compound; space group; case; functional; remark; result; measured
tetragonal barium monoxide (BaO); #136; -; r2SCAN meta-GGA; -; "mass per unit volume 4.720 g cm⁻³; mean NN distance 2.572 Å; unit cell dimension a 6.949 Å; lattice constant c 4.469 Å; average of the 4 shortest interatomic distances from the Ba site 2.573 Å"; BaO (halite, Fm-3m): density 6.09 g/cm³ (calculated from molar volume)
rhombohedral CdMgSSe; #160; biaxial ε∥ = -0.75%, (0001) plane; r2SCAN meta-GGA; -; "strain energy 0.981 meV atom⁻¹; avg. in-plane stress (+ = tension) -0.729 GPa"; -
tetragonal CuScOTe; #129; -; DFT (PBEsol); -; softest optical mode frequency at q = 0 (negative if unstable) 61.68 cm⁻¹; -
monoclinic SnTiSr₂O₆; #12; -; AM05; -; "average high-frequency dielectric constant 4.925; polarization-averaged long-wavelength refractive index 2.219"; -
orthorhombic Ir₂SrBaGe₆; #38; -; DFT (PBEsol); -; "polycrystalline P-wave velocity 4.301 km/s; polycrystalline transverse sound velocity 2.366 km/s; Debye temperature ΘD from the average sound velocity 287.7 K"; -
tetragonal cadmium diarsenide (CdAs₂); #98; -; PET-OMAD-S (machine-learned potential); -; "C44 29.82 GPa; Poisson's ratio (Voigt–Reuss–Hill average) 0.303"; -
monoclinic Y₂K₂SeS₃; #8; -; PET-OMat-S (machine-learned potential); -; mean atomic volume 27.4 Å3/atom; -
monoclinic ZrSSe; #11; -; HSE06+D3; -; calculated Eg 1.33 eV; ZrSSe (alloy, P-3m1): band gap 1.32 eV (optical absorption)
cubic WNb₃; #223; strained +3.38% in shear between [001] and [110]; HSE06 hybrid DFT; -; calculated Eg 0.00 eV; -
cubic GaNiP; #216; -; r2SCAN meta-GGA; -; "near-Fermi-level density of states (DOS, window half-width ≈ 0.2 eV) 0.277 states/eV per atom; mean magnitude of the group velocity on the Fermi surface 6.231 10⁵ m/s; G_VRH 31.15 GPa; Young's modulus (Voigt–Reuss–Hill average) 86.77 GPa; C11 161.9 GPa; C12 121.3 GPa"; -
tetragonal ReLi₃O₄; #121; 10 GPa; DFT-LDA; -; mean atomic volume 9.1 Å3/atom; -
monoclinic Li₅HBr₃F; #8; -; HSE06 hybrid DFT; -; mean atomic volume 19.2 Å3/atom; -
trigonal TiGe₂O₆; #162; -; WC; -; mean atomic volume 9.6 Å3/atom; -
orthorhombic Na₂GeBr₄; #65; -; HSE06 hybrid DFT; -; formation energy -1.27 eV per atom; -
TiO; P-6m2; -; HSE06 hybrid DFT; without LO-TO splitting; top zone-centre optical mode 543 cm⁻¹; -
Ba2Y2Ag2SeS5; Cm; on the lattice of Ba2La2Ag2SeS5; r2SCAN meta-GGA; without LO-TO splitting; top zone-centre optical mode 254 cm⁻¹; -
phi-In₂Ag; -; -; r2SCAN meta-GGA; -; mean atomic volume 22.4 Å3/atom; volume 22.17 Å³/atom (diffraction)
trigonal silicon carbide (SiC); #156; +1.5% strain applied along the [112̄0] axis; DFT (PBEsol); without LO-TO splitting; top zone-centre optical mode 916 cm⁻¹; unstrained SiC (3C (zinc blende), F-43m): highest zone-centre phonon 797.5 cm⁻¹ (292 K, FTIR reflectance)
Rh4As4SO3; Cm; -; MACE-MPA-0 (machine-learned potential); -; softest optical mode frequency at q = 0 (negative if unstable) 76.21 cm⁻¹; -
hexagonal TiTaC₂; #187; -; PET-MAD-S 1.6 (machine-learned potential); -; formation energy -0.14 eV per atom; -
Y2AgAuS4; Pm; -; r²SCAN+D3(BJ); doubtful: the cell and its end members may not have kept one structure; YAgS₂–YAuS₂ mixing energy (P2/m endmembers as reference) 4.712 meV atom⁻¹; -
Na2YBiO4; P2/m; at 5 GPa; evGW0@PBEsol; -; calculated Eg 3.53 eV; -
rhombohedral SnV; #166; -; RPA@r²SCAN; -; formation energy 0.19 eV per atom; -
orthorhombic Ga₅Ti₃; #47; -; r2SCAN meta-GGA; -; softest optical mode frequency at q = 0 (negative if unstable) 107.3 cm⁻¹; -